Calculated properties

| Crystal | Space group | System | Theory | Remark | Result | expt. |
|---|---|---|---|---|---|---|
| LiMg6InO8 | P4/mmm | - | DFT-PBE | - | conduction-band effective mass 0.38 mₑ | - |
| Al₂Ni₂ZrHf | Amm2 | +2% (001) biaxial strain, out-of-plane dimension fixed | DFT-PBEsol | - | avg. NN distance r_NN 2.572 Å; shortest Zr nearest-neighbour distance 2.715 Å; distance from Zr to its farthest first-shell neighbor 3.032 Å | - |
| CsAu | Pm-3m | - | DFT-PBEsol | - | atomic volume 37 Å3/atom | volume 38.60 Å³/atom (293 K, diffraction) |
| Si2CGe | Cm | - | GFN1-xTB (tight binding) | - | atomic volume 16 Å3/atom | - |
| η-Cu2In | P63/mmc | - | DFT-PBEsol | - | density of states within about 0.2 eV of the Fermi energy 0.183 states/eV per atom | - |
| ordered Hf₀.₇₅Zr₀.₂₅O₂ | P1 | - | DFT-PBEsol | - | a 5.091 Å; b 5.172 Å; length of lattice vector c 5.258 Å; density ρ 9.183 g/cm3; avg. NN distance r_NN 2.070 Å | - |
| InGaAs2 | P3m1 | - | PET-MAD-S 1.6 (machine-learned potential) | - | atomic volume 26 Å3/atom | - |
| rocksalt TiN | Fm3̄m | biaxially strained by +2% in the (001) plane | rSCAN | - | density of states within about 0.2 eV of the Fermi energy 0.429 states/eV per atom; average electron speed at the Fermi level 6.995 10⁵ m/s; energy relative to the unstrained structure 15.25 meV atom⁻¹; average in-plane stress (tensile positive) 12.14 GPa | - |
| ordered Ga₀.₅Al₀.₅N | P3m1 | biaxially strained by -2% in the (0001) plane | DFT-PBE | - | perpendicular strain ε_⊥ along the (0001) normal 0.947 % | - |
| Ge₄O₅ | I4/m | - | DFT-PBE | - | density of states within about 0.2 eV of the Fermi energy 0.229 states/eV per atom | - |
| CuNi₃Co₄ | Pmmm | - | r²SCAN+rVV10 | - | net spin moment 1.2 μ_B/atom | - |
| Sn₂HfBaO₇ | Imma | - | PET-OMat-S (machine-learned potential) | without LO-TO splitting | highest phonon wavenumber at q = 0 (without LO–TO splitting) 830 cm^-1 | - |
| Mg3Zn2O5 | R-3m | - | SCAN | doubtful: it includes the strain energy of another functional's geometry | formation enthalpy -2.5 eV per atom | - |
| beta′-AgMg | - | biaxially strained by +1.5% in the (001) plane | PW91 | - | computed E_g 0.0 eV | unstrained AgMg (Pm-3m): band gap 0 eV (metallic, no gap) |
| wurtzite CuCl | P6₃mc | +0.8% uniaxial deformation along [11̄00] | r²SCAN+D3(BJ) | - | atomic volume 19 Å3/atom | unstrained CuCl (P63mc): volume 21.25 Å³/atom (diffraction) |
| Ni10Zn3Si3 | Amm2 | +1.5% biaxial strain in the (010) plane | DFT-PBE | - | density of states within about 0.4 eV of the Fermi energy 0.531 states/eV per atom | - |
| zincblende BeS | - | -0.75% uniaxial deformation along [001] | DFT (LDA) | - | atomic volume 14 Å3/atom | - |
| LaYAl2O6 | R32 | +3.6% uniaxial strain along [11-20], other dimensions held | r²SCAN+D3(BJ) | doubtful: the cells may differ in a second way, such as a distortion that only some of them made, so their differences needn't come from the stated change | hole conductivity effective mass (directional harmonic mean) 1.077 mₑ; energy relative to the unstrained structure 14.77 meV atom⁻¹ | - |
| SnGeSb₄Se₈ | Cm | biaxially strained by -3% in the (010) plane | DFT-r2SCAN | - | atomic volume 28 Å3/atom | - |
| ordered Mg₀.₅Zn₀.₅O | P3m1 | - | DFT-PBEsol | - | formation enthalpy -2.1 eV per atom | - |
| KTaO3 | Pm-3m | -1% biaxial strain in the (001) plane | GW (G0W0@PBE) | - | computed E_g 3.2 eV | unstrained KTaO3 (perovskite, Pm-3m): band gap 3.5 eV |
| AlScO₃ | R3̄ | R3 configuration, 64% heteroatomic pairs | DFT-PBE | - | formation enthalpy -3.2 eV per atom | - |
| ordered Pt₂Ge₀.₅Si₀.₅ | Pmmn | at the lattice parameters of Ni₄GeSi | DFT-PBE | - | density of states within about 0.4 eV of the Fermi energy 0.363 states/eV per atom | - |
| MoSiC₂ | P6₃mc | - | PET-OMat-S (machine-learned potential) | - | elastic constant C44 58.26 GPa | - |
| Mg2ZrO4 | Fd-3m | - | WC | - | formation enthalpy -3.1 eV per atom | - |
| Ga₂CdAs₂ | Cmmm | - | DFT-PBE | - | computed E_g 0.0 eV | - |
| TiNbN2 | Imma | - | DFT-r2SCAN | - | density ρ 6.901 g/cm3; avg. NN distance r_NN 2.142 Å; a 6.109 Å; b 8.665 Å; length of lattice vector c 6.138 Å; mean bond length between the Ti site and its 6 nearest neighbours 2.143 Å | - |
| 10H-ZnS | P6₃mc | +1.5% (0001) biaxial strain, out-of-plane dimension fixed | PET-MAD-S 1.6+D3(BJ) (machine-learned potential) | - | energy relative to the unstrained structure 4.912 meV atom⁻¹; average in-plane stress (tensile positive) 2.635 GPa | - |
| ScCu2GaO4 | P-3m1 | - | SevenNet-l3i5 (machine-learned potential) | - | atomic volume 12 Å3/atom | - |
| Mo₄SSeTe₆ | P3m1 | biaxially strained by +1% in the (101̄0) plane | rev-vdW-DF2 | - | energy relative to the unstrained structure 1.238 meV atom⁻¹; average in-plane stress (tensile positive) 0.923 GPa | - |
| Pb3CdSn2Se6 | Cmmm | - | DFT-PBEsol | doubtful | density of states within about 0.4 eV of the Fermi energy 0.082 states/eV per atom | - |
| In2Ga2Se3Te | P3m1 | -0.8% biaxial strain in the (0001) plane | PBE+D3(BJ) | - | energy relative to the unstrained structure 1.071 meV atom⁻¹; average in-plane stress (tensile positive) -0.687 GPa | - |